DFT results

Task: estimate the r2SCAN result for AgCuS [Cmcm].
Answer: calculated widest gap near the Fermi level 0.399 eV and calculated gap between filled and empty levels 0.399 eV
As measured, AgCuS (room-temperature orthorhombic (beta), Cmc21) has a band gap of 0.9 eV (optical diffuse reflectance).

Q: What does HSE06 give for an In_V center in Ca1 O6 V2 [C2/m, No. 12] (site fraction 1/6) (remark: doubtful)?
A: The calculated widest gap near the Fermi level is 1.907 eV.

Q: What does HSE06 give for a Cu_Ag^{0} center in Ag3 Cu1 F8 [R-3m, No. 166] (24-site supercell) (remark: doubtful: the result may have an error that comes from the set-up or the analysis)?
A: The calculated widest gap near the Fermi level is 2.286 eV.

Q: What does GW (G₀W₀@r2SCAN) give for a neutral Sr-on-Tl antisite (site 2 of 2) in SrTl2SnCl6 [R3] (30-atom cell) (remark: doubtful)?
A: The calculated widest gap near the Fermi level is 2.736 eV.

Q: What does PBE0 give for a V_W^{0} center (next to 3 S and 3 Te) in Mo1 S1 Te3 W1 [P3m1, No. 156] (48-site supercell)?
A: The calculated widest gap near the Fermi level is 0.929 eV and the calculated gap between filled and empty levels is 0.929 eV.

Task: estimate the TPSSh result for Zn2SSe [Cm].
Answer: calculated widest gap near the Fermi level 2.507 eV and calculated gap between filled and empty levels 2.507 eV

Q: What does LDA give for Ag3 P1 S4 [Pmn21, No. 31]?
A: The calculated widest gap near the Fermi level is 1.059 eV and the calculated gap between filled and empty levels is 1.059 eV.
Experimentally, it has a band gap of 2.43 eV (powder, diffuse reflectance).

Task: estimate the PBEsol result for Te substituting for Al (site 1 of 2) in SrAl4O7 [C2/c] (1 in 8) (remark: doubtful).
Answer: calculated widest gap near the Fermi level 1.564 eV
In the lab, SrAl4O7 (C2/c) shows an optical gap of 5.11 eV (powder, doped with 15% Dy3+, combustion synthesis, UV absorption).